MgGeN2 (space group R-3m)
functional: DFT-PBEsol
remark: without LO-TO splitting
highest phonon wavenumber at q = 0 (without LO–TO splitting): 670 cm^-1

rutile ZnF2 (space group P42/mnm), (001)-plane biaxial strain: +3%, cell clamped out of plane
functional: HSE06@PBE
calculated band gap: 5.94 eV
lab value: unstrained ZnF2 (P42/mnm): band gap 7.0 eV

ordered Ta0.5Nb0.5P (space group P-6m2)
functional: DFT-r2SCAN
remark: doubtful
bulk resistivity at room temperature: 22.0 uOhm cm

c-BN, at p = 4 GPa
functional: DFT-PBEsol
bulk modulus B_0: 400 GPa
lab value: BN (zincblende, F-43m) at ambient pressure: bulk modulus 382 GPa (angle-dispersive XRD)

marcasite-type RuP2
functional: DFT (LDA)
volume per atom: 14.1 Å^3/atom
lab value: volume 14.42 Å³/atom (diffraction)

zinc blende BeTe, (001) plane strained biaxially by +0.75%
functional: PET-OMAD-S (machine-learned potential)
volume per atom: 22.3 Å^3/atom

wurtzite CdS (space group P63mc), +1% biaxial strain in the (0001) plane
functional: PBE0@PBE
calculated direct band gap: 2.811 eV
lab value: unstrained CdS (P63mc): band gap 2.41 eV

Cr-W compound Cr3W (space group Fm-3m)
functional: DFT-PBEsol
formation energy per atom: 0.07 eV/atom

ordered Ta0.5Nb0.5N (space group P4/mmm)
functional: vdW-DF-cx
remark: doubtful
mean magnitude of the group velocity on the Fermi surface: 8.345 10⁵ m/s

zinc-blende CdTe (space group F-43m), at 1.5 GPa
functional: DFT-PBEsol
calculated band gap: 0.74 eV
lab value: CdTe (F-43m) at ambient pressure: band gap 1.5 eV (bulk)

hcp Y (space group P63/mmc)
functional: DFT-PBEsol
remark: without LO-TO splitting
highest phonon wavenumber at q = 0 (without LO–TO splitting): 157 cm^-1

Al2NP (space group P3m1)
functional: DFT-PBE
bulk modulus B_0: 111 GPa

bcc Na
functional: DFT-PBEsol
bulk resistivity at room temperature: 3.6 uOhm cm
lab value: resistivity 4.2 μΩ cm (bcc, 273 K)

Cr3Si-type Nb3Sb
functional: DFT-r2SCAN
remark: doubtful
density of states N(E) averaged over approximately E_F ± 0.2 eV: 0.429 states/eV per atom

Nb2Hf2C3 (niobium hafnium carbide) (space group I4/mmm)
functional: SevenNet-0 (machine-learned potential)
lowest optical phonon frequency at Γ (imaginary shown as negative): 105.2 cm^-1

dolomite MgCaC2O6, (0001) plane strained biaxially by -2%
functional: HSE06@PBE
calculated band gap: 7.24 eV